NbMo₂Mn₆Si₃ [#12] / AM05 (remark: doubtful: it includes the strain energy of another functional's geometry) / formation energy -0.4 eV/atom
Pb4SSe2Te [P2/m], at 1.5 GPa / r2SCAN / lattice constant a 7.547 Å / lattice constant b 4.362 Å / lattice constant c 7.553 Å / density 8.122 g/cm³ / mean distance to the nearest neighbour 3.050 Å / mean distance from the Pb site to its 6 nearest neighbours 3.084 Å
Al₄NP₂As [#25] / LDA / computed band gap 0.8 eV
FrKMnF₅ [#47] / M05-2X / computed band gap 9.5 eV
Mn₃NbZn₈ [#156], at 10 GPa / r2SCAN / net magnetic moment 0.7 μB/atom
Co₂FeSi [#221] / PBEsol / net magnetic moment 1.2 μB/atom; vs measured: Co2FeSi (Heusler L2_1, Fm-3m): saturation moment per atom 1.5 μB (low temperature magnetometry)
Ta6GaSi [P-6m2] / r2SCAN (remark: doubtful: two programs disagree under PBEsol) / extinction coefficient at 589 nm 3.526
21H-SiC [P3m1], +3% biaxial strain in the (0001) plane / PBEsol (remark: without LO-TO splitting) / highest zone-center phonon frequency 922 cm-1; vs measured: unstrained SiC (3C (zinc blende), F-43m): highest zone-centre phonon 797.5 cm⁻¹ (292 K, FTIR reflectance)
NbCoGe [Pnma] / LAK / density of states within about 0.4 eV of the Fermi level 0.488 states/eV per atom
Na2TlPO4 [I-42m] / HSE06 / formation energy -2.0 eV/atom
C₄H₃BrN₂ [#14], at 3 GPa / HSE06+D3(BJ) / lowest optical phonon at the zone centre (negative if imaginary) 32.29 cm⁻¹
Sc₂Ni₈ZnAu [#115] / N12 / volume 13 Å³/atom
La₄Ti₃O₁₂ [#148], at 3 GPa / PBEsol / computed smallest direct gap 2.983 eV; vs measured: La4Ti3O12 (R-3) at ambient pressure: band gap 3.9 eV (powder, diffuse reflectance)
GdPd₂Al₃ [#191] / PBEsol / lattice constant a 5.357 Å / lattice constant c 4.190 Å / density 7.193 g/cm³ / mean distance to the nearest neighbour 2.685 Å; vs measured: a = 5.392, c = 4.194 Å (diffraction)
Ga₂Al₄N₃As₃ [#8], uniaxial strain ε = +1% along [010] / r2SCAN / volume 16 Å³/atom
TiPdGe [P-62m], +0.8% uniaxial strain along [0001] / r2SCAN / mean transverse strain -0.297 %
Ga₃AlTeSe₃ [#156], (0001) in-plane biaxial strain of +0.5% / rev-vdW-DF2 / volume 27 Å³/atom
MnB₂ [#191], uniaxial strain ε = +2.4% along [0001] / PBEsol / net magnetic moment 0.0 μB/atom; vs measured: unstrained MnB2 (AlB2 type, P6/mmm): saturation moment per atom 0.0633 μB
CdPb₄Se₅ [#139], (110) in-plane biaxial strain of +2% / HSE06 / strain normal to the (110) plane -0.283 %
TaNi₂B₄ [#71] / HSE12 / computed band gap 0.0 eV
V₂Co [#164] / PBEsol+SOC / density of states within about 0.2 eV of the Fermi level 1.133 states/eV per atom / largest spin moment on one atom 0.785 μB / largest orbital moment on one atom, in size 0.029 μB
ZnGeO₃ [#167] / HSE06 / computed smallest direct gap 3.833 eV / hole mass (harmonic mean over directions) 2.832 m_e
Li7Ni2 [P-31m] / MACE-MPA-0 (machine-learned potential) / volume 15 Å³/atom
ZrRhAgSn [#216] / r2SCAN / volume 18 Å³/atom